## Ta₄MoFe (space group P4/mmm)
r²SCAN results
maximum atomic magnetic moment μ_max: 1.64 μ_B
volume magnetization μ_0M: 0.00 T
Fermi-level spin polarization magnitude: 0.00 %
lowest energy among non-FM spin configurations, referenced to FM: -8 meV per magnetic atom

## ZrMn₃Pd₁₂ (space group P4/mmm)
r²SCAN results
remark: the magnetic order is undecided
maximum atomic magnetic moment μ_max: 4.21 μ_B
volume magnetization μ_0M: 0.00 T
Fermi-level spin polarization magnitude: 0.00 %
lowest energy among non-FM spin configurations, referenced to FM: -4 meV per magnetic atom

## Mn₃FeGe₂ (space group Amm2)
r²SCAN results
maximum atomic magnetic moment μ_max: 3.61 μ_B
volume magnetization μ_0M: 0.00 T
Fermi-level spin polarization magnitude: 0.00 %
lowest energy among non-FM spin configurations, referenced to FM: -30 meV per magnetic atom

## MnFe₇ (space group I4/mmm)
r²SCAN results
maximum atomic magnetic moment μ_max: 3.46 μ_B
volume magnetization μ_0M: 2.68 T
Fermi-level spin polarization magnitude: 60 %
lowest energy among non-FM spin configurations, referenced to FM: 18 meV per magnetic atom

## ordered Hf₀.₅Zr₁.₅N (space group P-3m1)
r²SCAN+rVV10 results
remark: the magnetic order is undecided
maximum atomic magnetic moment μ_max: 0.07 μ_B
volume magnetization μ_0M: 0.10 T
Fermi-level spin polarization magnitude: 21 %

## VFeCoSi (space group F-43m)
r²SCAN results
maximum atomic magnetic moment μ_max: 1.27 μ_B
volume magnetization μ_0M: 0.52 T
Fermi-level spin polarization magnitude: 89 %
lowest energy among non-FM spin configurations, referenced to FM: 64 meV per magnetic atom
observed: VFeCoSi (alloy, Fm-3m): saturation moment per atom = 0.525 μB (film, 10 K, saturation magnetisation)

## U3Fe2Si7 (space group Cmmm)
r²SCAN results
maximum atomic magnetic moment μ_max: 2.16 μ_B
volume magnetization μ_0M: 0.00 T
Fermi-level spin polarization magnitude: 0.00 %

## CrTiTaO₆ (space group P4₂nm)
r²SCAN results
maximum atomic magnetic moment μ_max: 2.39 μ_B
volume magnetization μ_0M: 0.00 T
lowest energy among non-FM spin configurations, referenced to FM: -5 meV per magnetic atom

## Hf₅NiAl₃ (space group P6₃/mcm)
r²SCAN results
maximum atomic magnetic moment μ_max: 0.55 μ_B
volume magnetization μ_0M: 0.12 T
Fermi-level spin polarization magnitude: 30 %
lowest energy among non-FM spin configurations, referenced to FM: 22 meV per magnetic atom

## Fe₂GaO₆ (space group P321)
r²SCAN results
maximum atomic magnetic moment μ_max: 2.89 μ_B
volume magnetization μ_0M: 0.00 T
Fermi-level spin polarization magnitude: 0.00 %
lowest energy among non-FM spin configurations, referenced to FM: -15 meV per magnetic atom

## FeAs₃O₉ (space group Cc)
r²SCAN+U results
maximum atomic magnetic moment μ_max: 4.06 μ_B
volume magnetization μ_0M: 0.00 T
lowest energy among non-FM spin configurations, referenced to FM: -4 meV per magnetic atom

## CeMgRh (space group P-62m)
r²SCAN results
remark: the magnetic order is undecided
maximum atomic magnetic moment μ_max: 0.93 μ_B
volume magnetization μ_0M: 0.18 T
Fermi-level spin polarization magnitude: 51 %

## Y₇MnAl₂₄O₄₈ (space group P1)
r²SCAN results
remark: the magnetic order is undecided
maximum atomic magnetic moment μ_max: 3.37 μ_B
volume magnetization μ_0M: 0.05 T
lowest energy among non-FM spin configurations, referenced to FM: 0.0 meV per magnetic atom

## MnCo₂Ga₄ (space group R-3m)
r²SCAN results
maximum atomic magnetic moment μ_max: 3.29 μ_B
volume magnetization μ_0M: 0.00 T
Fermi-level spin polarization magnitude: 0.00 %
lowest energy among non-FM spin configurations, referenced to FM: -21 meV per magnetic atom

## La5In2Bi2 (space group Cmce)
r²SCAN results
maximum atomic magnetic moment μ_max: 0.14 μ_B
volume magnetization μ_0M: 0.04 T
Fermi-level spin polarization magnitude: 81 %
lowest energy among non-FM spin configurations, referenced to FM: 6 meV per magnetic atom

## RbGdHgS₃ (space group Cmcm)
r²SCAN+rVV10 results
maximum atomic magnetic moment μ_max: 6.96 μ_B
volume magnetization μ_0M: 0.00 T
lowest energy among non-FM spin configurations, referenced to FM: -1 meV per magnetic atom

## ZrNbTe₄ (space group C2/m)
r²SCAN+D4 results
remark: the magnetic order is undecided
maximum atomic magnetic moment μ_max: 0.24 μ_B
volume magnetization μ_0M: 0.02 T
Fermi-level spin polarization magnitude: 18 %
lowest energy among non-FM spin configurations, referenced to FM: -1 meV per magnetic atom

## Mn₆FeZnN₂ (space group P4/mmm)
r²SCAN results
remark: the magnetic order is undecided
maximum atomic magnetic moment μ_max: 3.91 μ_B
volume magnetization μ_0M: 0.00 T
Fermi-level spin polarization magnitude: 0.00 %
lowest energy among non-FM spin configurations, referenced to FM: -64 meV per magnetic atom

## Cu₆CdO₈ (space group Fm-3m)
r²SCAN results
remark: the magnetic order is undecided
maximum atomic magnetic moment μ_max: 0.45 μ_B
volume magnetization μ_0M: 0.11 T
Fermi-level spin polarization magnitude: 28 %
lowest energy among non-FM spin configurations, referenced to FM: -8 meV per magnetic atom

## antiperovskite Mn₃InN (space group Pm-3m)
r²SCAN+rVV10 results
maximum atomic magnetic moment μ_max: 3.25 μ_B
volume magnetization μ_0M: 0.60 T
Fermi-level spin polarization magnitude: 13 %
lowest energy among non-FM spin configurations, referenced to FM: -94 meV per magnetic atom
observed: saturation moment per atom = 0.618 μB (perovskite, ferromagnetic, per Mn atom)

## UFe₄Al₈ (space group I4/mmm)
r²SCAN results
remark: the magnetic order is undecided
maximum atomic magnetic moment μ_max: 2.22 μ_B
volume magnetization μ_0M: 0.13 T
Fermi-level spin polarization magnitude: 9 %
lowest energy among non-FM spin configurations, referenced to FM: -28 meV per magnetic atom
observed: ordered moment = 1.08 μB (single crystal, for Fe, 4.2 K, single-crystal neutron diffraction)

## Rb₂TaNiSe₄ (space group C2/c)
r²SCAN+rVV10 results
remark: the magnetic order is undecided
maximum atomic magnetic moment μ_max: 0.85 μ_B
volume magnetization μ_0M: 0.05 T
lowest energy among non-FM spin configurations, referenced to FM: 0.0 meV per magnetic atom

## Zr2Co2Zn (space group Immm)
r²SCAN results
maximum atomic magnetic moment μ_max: 0.93 μ_B
volume magnetization μ_0M: 0.00 T
Fermi-level spin polarization magnitude: 0.00 %
lowest energy among non-FM spin configurations, referenced to FM: -7 meV per magnetic atom

## wolframite-type manganese molybdate
r²SCAN+rVV10 results
maximum atomic magnetic moment μ_max: 3.92 μ_B
volume magnetization μ_0M: 0.00 T
lowest energy among non-FM spin configurations, referenced to FM: -39 meV per magnetic atom

## AuAl₃₁O₄₈ (space group R3)
r²SCAN results
remark: the magnetic order is undecided
maximum atomic magnetic moment μ_max: 0.84 μ_B
volume magnetization μ_0M: 0.03 T
lowest energy among non-FM spin configurations, referenced to FM: 0.0 meV per magnetic atom

## VSe5 (space group P-1)
r²SCAN+rVV10 results
maximum atomic magnetic moment μ_max: 1.13 μ_B
volume magnetization μ_0M: 0.00 T
lowest energy among non-FM spin configurations, referenced to FM: -91 meV per magnetic atom

## Sr₈Cu₇CdF₃₂ (space group Immm)
r²SCAN+U results
remark: the magnetic order is undecided
maximum atomic magnetic moment μ_max: 0.80 μ_B
volume magnetization μ_0M: 0.02 T
lowest energy among non-FM spin configurations, referenced to FM: 0.0 meV per magnetic atom

## Sc₂Co₃Si (space group P6₃/mmc)
r²SCAN+rVV10 results
maximum atomic magnetic moment μ_max: 1.42 μ_B
volume magnetization μ_0M: 0.00 T
Fermi-level spin polarization magnitude: 0.00 %
lowest energy among non-FM spin configurations, referenced to FM: -8 meV per magnetic atom

## MnCo2Ga3 (space group P-3m1)
r²SCAN results
maximum atomic magnetic moment μ_max: 3.39 μ_B
volume magnetization μ_0M: 0.77 T
Fermi-level spin polarization magnitude: 9 %
lowest energy among non-FM spin configurations, referenced to FM: 18 meV per magnetic atom

## K₂V₃O₈ fresnoite
r²SCAN results
remark: the magnetic order is undecided
maximum atomic magnetic moment μ_max: 0.61 μ_B
volume magnetization μ_0M: 0.06 T
lowest energy among non-FM spin configurations, referenced to FM: 0.0 meV per magnetic atom
observed: ordered moment = 0.72 μB (single crystal, for V, 1.6 K, single-crystal neutron diffraction)

## SrAcCrO₄ (space group I4mm)
r²SCAN results
maximum atomic magnetic moment μ_max: 2.31 μ_B
volume magnetization μ_0M: 0.00 T
lowest energy among non-FM spin configurations, referenced to FM: -92 meV per magnetic atom

## Ni₉Pt₂Sb (space group P-3m1)
r²SCAN results
maximum atomic magnetic moment μ_max: 0.69 μ_B
volume magnetization μ_0M: 0.49 T
Fermi-level spin polarization magnitude: 64 %
lowest energy among non-FM spin configurations, referenced to FM: 34 meV per magnetic atom